First-principles data

β-NaBH4 (P4_2/nmc, No. 137) by HSE06 => calculated min. direct gap 7.689 eV
La8PdSn2 (C2/m), (001) surface, 12.9 Å film by r2SCAN => work function Φ 2.95 eV
graphite (C) (P63/mmc), Cl substituting for C (site 1 of 2), 1 in 48 by LDA (remark: doubtful: the cell's symmetry or starting geometry may have kept it from a lower structure) => substitution energy 9.30 eV
gamma-Ti3O5, Si-on-Ti substitution (site 1 of 2), sublattice concentration 1/12 by PET-MAD-S 1.6 (machine-learned potential) => substitution energy 2.06 eV
Pd2 Sn1 Y1 (P6_3/mmc, No. 194), neutral Pd interstitial, calculated in a cell of 32 atoms by optB88-vdW => average DOS within approximately ±0.4 eV of the Fermi level 0.519 states/eV per atom
Cu4 Fe1 S2 Se2 (Fmm2, No. 42) by MACE-MPA-0 (machine-learned potential) => Voigt–Reuss–Hill shear modulus 30.40 GPa, Young's modulus (Voigt–Reuss–Hill average) 77.98 GPa, highest zone-center phonon frequency of the computed cell 303.9 cm-1, energy relative to the composition-weighted average of FeCu4S4 and FeCu4Se4 in their I-42m forms 5.963 meV atom⁻¹, ν (Hill average) 0.283, longitudinal wave velocity of the polycrystalline aggregate 4.325 km s⁻¹
Hg2 O3 Zn1 (Cmc2_1, No. 36), (100) face, slab thickness = 15.8 Å by HISS => E_vac − E_VBM 6.30 eV
Al4 As3 In2 P3 (P3m1, No. 156), Ge-on-In substitution (next to 3 As and 1 P), sublattice concentration 1/8 by HSE06 (remark: doubtful) => calculated largest energy gap near the Fermi level 0.823 eV, net spin magnetisation per cell 0.500 μB, largest single-site spin moment (m_max) 0.078 μB
GaAl3P3As (Pm), neutral As vacancy, 32-atom cell by AK13 (remark: doubtful) => net spin magnetisation per cell 0.994 μB
ordered PbSe0.375Te0.625 (Pmm2, No. 25), neutral missing Pb atom (site 1 of 6), calculated in a cell of 32 atoms by r2SCAN => mean outward displacement of first-shell atoms from the defect site 0.081 Å, maximum host-atom displacement 0.211 Å
2H-GaP, Ta-on-Ga substitution, sublattice concentration 1/18 by HSE06 => calculated largest energy gap near the Fermi level 1.069 eV, calculated energy gap between occupied and unoccupied states 1.069 eV, net spin magnetisation per cell 2 μB, largest single-site spin moment (m_max) 1.146 μB; vs experiment: GaP (P63mc): band gap 2.19 eV (nanostructure, film, 10 K, photoluminescence excitation)
Mn3N2, (101) film, about 11 Å thick by HSE03 (remark: not the ground state) => calculated bandgap energy 0.00 eV
SrNiSn2Ge (I4mm), neutral Ge vacancy, 25-atom cell by PBEsol+DMFT => largest long-lived d-shell local moment in the paramagnetic state 0.033 μB, maximum instantaneous local moment of a d shell 0.942 μB
InNiGe (F-43m), neutral Ge-on-In antisite, 24-atom cell, from the pure elements by r2SCAN => energy of formation 0.02 eV
CrHfCN (P4/mmm), F substituting for C, 1 in 8 by PBEsol => lattice parameter along the a axis 3.160 Å, unit-cell edge length c 4.279 Å, mean distance between the dopant and its 6 nearest neighbours 2.355 Å, ΔV_atom/V_atom 1.308 %
Cu2 Sc1 Y1 (P4/mmm, No. 123), (110) face, slab thickness = 4.7 Å by HSE06 => calculated bandgap energy 0.00 eV
Ba3 Cu2 O9 Ru1 (P-3m1, No. 164), neutral H interstitial, calculated in a cell of 30 atoms by r2SCAN (remark: doubtful) => maximum host-atom displacement 0.271 Å
Sb1 Se1 (C2/m, No. 12), neutral missing Sb atom, calculated in a cell of 36 atoms by mBEEF => calculated energy gap between occupied and unoccupied states 0.000 eV
Mo1 Si2 Ta3 (Fmm2, No. 42), (110) face, slab thickness = 6.5 Å by vdW-DF3-opt2 => average DOS within approximately ±0.2 eV of the Fermi level 0.665 states/eV per atom
Mg3Zn4CdS2Se2Te4 (P1) by MACE-MPA-0+D3(BJ) (machine-learned potential) => enthalpy of formation -0.73 eV/atom
Cd1 In2 O4 (I4_1/amd, No. 141), Pt-on-In substitution, sublattice concentration 1/8 by r2SCAN => lattice parameter along the a axis 6.506 Å, unit-cell edge length c 9.180 Å, mean distance between the dopant and its 6 nearest neighbours 2.059 Å, ΔV_atom/V_atom -0.235 %
B1 Cr1 Mo1 (P4/nbm, No. 125) by BEEF-vdW => calculated bandgap energy 0.00 eV
Ca3 Cd2 Zn2 (Immm, No. 71) by HSE06 => longitudinal wave velocity of the polycrystalline aggregate 3.523 km s⁻¹, polycrystalline transverse sound velocity 1.942 km s⁻¹, Debye temperature from elastic constants 214.6 K
Ti2Ru4PtAl3 (R3m), (11-20) surface, 6.4 Å film by r2SCAN+SOC (remark: doubtful: it includes the strain energy of another functional's geometry) => surface energy 2.55 J m⁻²